First-principles data

[OFR2] L12-ordered AgCu₃: formation energy = 0.09 eV per atom
[LDA] cubic PtGa in #221, on the lattice of PtAl: density of states within about 0.2 eV of the Fermi level = 0.416 states/eV per atom, mean Fermi velocity = 7.775 10⁵ m/s
[LDA] α-O in C2/m, started as C2/m: net magnetic moment = 1.00 μB per atom
[LDA] tetragonal In₅N₂P₂Sb in #119: density of states within about 0.2 eV of the Fermi level = 0.178 states/eV per atom
[PBEsol0] trigonal CdZn₅Se₄Te₂ in #157, -0.8% biaxial strain in the (0001) plane: computed band gap = 2.35 eV
[r2SCAN] antiperovskite Ba₃SnO, +3.6% biaxial strain in the (110) plane, other dimensions held: mean distance to the nearest neighbour = 3.009 Å, shortest distance from Sn to its first shell of neighbours = 3.866 Å, longest distance from Sn to its first shell of neighbours = 4.005 Å
[HSE06] orthorhombic scandium digermanide in #63, -2.4% biaxial strain in the (001) plane: computed band gap = 0.00 eV [observed: unstrained ScGe2 (Cmcm): band gap 0 eV (a metal, no gap)]
[MGGAC] monoclinic MgMnCl₄ in #10: net magnetic moment = 0.83 μB per atom
[optB86b-vdW] trigonal Ba₂Cl₃Br in #164: computed band gap = 3.74 eV
[HSEsol] Ni2CuSn in Fm-3m, -3% biaxial strain in the (111) plane, other dimensions held: density of states within about 0.2 eV of the Fermi level = 0.334 states/eV per atom, mean Fermi velocity = 9.651 10⁵ m/s, energy relative to the unstrained cell = 33.07 meV/atom, mean in-plane stress, positive in tension = -15.26 GPa
[PBEsol] cubic Ag₃TlHfS₄ in #215: volume = 25.9 Å³ per atom
[LDA] orthorhombic acetonitrile in #36, at 3 GPa: hole mass (harmonic mean over directions) = 1.458 m_e